r2SCAN+rVV10 predicts that CaAs2O6 in P-31m has a volume of 11.4 Å³/atom.
r2SCAN+U gives MnLiF3 in R3c a density of 3.60 g/cm³ and an energy above competing phases of 18 meV/atom.
r2SCAN gives MgLi6Cl8 in P-42m a shear modulus of 8 GPa and a Young's modulus of 22 GPa.
r2SCAN+rVV10 gives the Sn2K4Sb2BrCl (11-26) surface in R3m (remark: may be polar) a surface energy of 0.48 J/m2.
strained cells' levels (r2SCAN, without spin-orbit coupling) predicts that rhombohedral bismuth(III) telluride in R-3m (temperature: 600, bands: hse06, carriers: holes, doping: 19) has a holes' deformation potential of 4.2 eV.
r2SCAN predicts that CaNd3Sc4Te8 in R-3m (remark: 4f moments left out) has a net magnetic moment of 0.00 μB/atom.
r2SCAN predicts that the (010) surface of YMgAlB6 in Pmma has a work function of 2.80 eV.
r2SCAN predicts that β-LiPb in Pm-3m has a width of the hyperbolic range of photon energy of 0.00 eV, a chroma C* of 1, a lightness L* of 99, a redness a* of 0.00, a yellowness b* of 1 and a least plasma energy over polarisations of 9.57 eV.
r2SCAN predicts that Bi2Sn2Sr7 in R-3m has a formation energy of -0.89 eV/atom.
r2SCAN+rVV10 predicts that PbCaSe2 in R-3m has a net magnetic moment of 0.00 μB/atom.
Boltzmann equation in PBEsol gives scheelite-type PWO (temperature: 300) a mean lattice thermal conductivity at 300 K by the Boltzmann equation in PBEsol of 1.42 W/(m K), a lattice thermal conductivity in its worst direction at 300 K by the Boltzmann equation in PBEsol of 1.34 W/(m K), a ratio of the best direction's lattice thermal conductivity to the worst's at 300 K by the Boltzmann equation in PBEsol of 1.09, a mean width of the phonons, as a share of their frequency, at 300 K by the Boltzmann equation in PBEsol of 4.51 % and a share of the lattice thermal conductivity that is tunnelling between modes at 300 K by the Boltzmann equation in PBEsol of 22.69 %.
r2SCAN predicts that K4Na3LiSi8 in P21/c has a volume of 27.7 Å³/atom.
r2SCAN+rVV10 predicts that Al2Ca3SrGe2O12 in P-4m2 has a spin polarisation of the current, negative for the minority spin of -36 %, a root-mean-square Fermi velocity of 2.56 10⁵ m/s, a lowest plasma frequency of any direction of 2.50 eV, a resistivity times mean free path of 20.3 10⁻¹⁶ Ω m², a resistivity times mean free path, along the best axis of 20.3 10⁻¹⁶ Ω m² and a resistivity times mean free path, along the worst axis of 20.3 10⁻¹⁶ Ω m².
ensemble Monte Carlo (on r2SCAN's valleys corrected by HSE06) predicts that Hg2Zn3S5 in C2 (bands: hse06, direction: fastest, kelvin: 300, field: 100, length: 50) has a maximum drift velocity of electrons of 1.88 10⁷ cm/s, a field at which electrons reach 90% of their maximum velocity of 42 kV/cm, a field at the electrons' peak velocity of 56 kV/cm, a fall of the electrons' velocity between the field of its maximum and twice that field of 32 %, a drift velocity of electrons at 100 kV/cm of 1.38 10⁷ cm/s and a mean energy of electrons at 100 kV/cm of 0.908 eV.
HSE06 predicts that CdCaO2 in R-3m has a computed least direct gap of 3.92 eV. In experiments on Cd0.5Ca0.5O (alloy, Fm-3m), the optical gap is 2.83 eV.
r2SCAN gives Al2Ta3 in Cmmm a density of 11.72 g/cm³, an energy above competing phases of 35 meV/atom, a cohesive energy of 6.49 eV/atom and a states at Fermi level of 0.45 per eV per atom.
r2SCAN+U gives WMoO4 in Cmmm a largest atomic moment of 1.74 μB, a magnetisation of 0.66 T and a lead of parallel spins over the best other order of 18 meV per magnetic atom.
r2SCAN predicts that Ta8Hf4Sb3As in Cm has a computed band gap of 0.00 eV.
r2SCAN predicts that Zr2Hf2HgSr2BaO12 in C2 has a net magnetic moment of 0.00 μB/atom.
r2SCAN gives Mn2W in P63/mmc a density of 12.35 g/cm³, an energy above competing phases of 104 meV/atom, a cohesive energy of 4.70 eV/atom and a states at Fermi level of 0.68 per eV per atom.
r2SCAN predicts that the AlGaHgGeAs4 (110) surface in P-421m has a surface energy of 0.63 J/m2.
r2SCAN+rVV10 gives cesium dithionate in P63mc a formation energy of -1.83 eV/atom.
linear response in r2SCAN predicts that beryllium in R-3m (spin-orbit: if heavy) has an electron-phonon coupling λ of 0.15. In experiments on Be (P63/mmc), the electron–phonon coupling constant is 0.23 (by McMillan's formula, from measured Tc with mu* = 0.13).
r2SCAN+rVV10 predicts that Hg2CdZnBr8 in R3m has a bulk modulus of 22 GPa.
a learned potential, harmonic, on a structure that the potential relaxed and DFT didn't predicts that elemental silver in P63/mmc has a lowest optical phonon at Γ (negative if imaginary) by a learned potential of 72 cm⁻¹, a highest phonon at Γ without the LO shift by a learned potential of 177 cm⁻¹, a lowest phonon among the waves that double the cell (negative if imaginary) by a learned potential of 52 cm⁻¹, a most imaginary phonon (negative, or 0 if there is none) by a learned potential of 0 cm⁻¹, a top of the phonon spectrum by a learned potential of 177 cm⁻¹ and a mean phonon frequency by a learned potential of 115 cm⁻¹.
r2SCAN predicts that Au3Si4P4H in R3m has a density of 5.64 g/cm³, an energy above competing phases of 28 meV/atom and a cohesive energy of 3.92 eV/atom.
r2SCAN predicts that Ta2AgKSi4O14 in P21 has a density of 4.92 g/cm³, an energy above competing phases of 17 meV/atom and a cohesive energy of 6.37 eV/atom.
r2SCAN gives the CdNaBS3 (11-2) surface in Cc a surface energy of 0.39 J/m2.
r2SCAN+rVV10 gives GaNaAs4 in Pnma a shear modulus of 24 GPa and a Young's modulus of 60 GPa.
r2SCAN predicts that Ca4Ta3NbN8 in P2/m has a density of 7.82 g/cm³, an energy above competing phases of 23 meV/atom, a cohesive energy of 6.23 eV/atom and a states at Fermi level of 0.29 per eV per atom.
r2SCAN gives SrTl2O2 in P-3m1 a density of 8.23 g/cm³ and a cohesive energy of 3.95 eV/atom.
r2SCAN gives InLa3Po6 in Cmc21 (temperature: 300) a lattice thermal conductivity in its best direction at 300 K by the Boltzmann equation in r2SCAN of 1.06 W/(m K), a mean lattice thermal conductivity with one isotope of each element at 300 K by the Boltzmann equation in r2SCAN of 0.98 W/(m K), a share of the heat-carrying phonons' scattering that is by four-phonon collisions at 300 K by the Boltzmann equation in r2SCAN of 7.5 %, a free path beyond which half of the heat is carried at 300 K by the Boltzmann equation in r2SCAN of 55.0 nm, a lattice thermal conductivity along a at 300 K by the Boltzmann equation in r2SCAN of 1.06 W/(m K) and a lattice thermal conductivity along b at 300 K by the Boltzmann equation in r2SCAN of 0.90 W/(m K).